{"formula": "wolframite-type MnWO₄", "xc": "HSE06+D3", "remark": "D3 may have made this false; near a switch in D3", "bulk elastic modulus [GPa]": 146, "experiment": "bulk modulus = 131 GPa (single crystal, high-pressure single-crystal diffraction of Macavei and Schulz)"}
{"formula": "zircon (ZrSiO₄)", "xc": "revTPSS", "bulk elastic modulus [GPa]": 216, "experiment": "bulk modulus = 223.9 GPa (zircon, 298 K, adiabatic)"}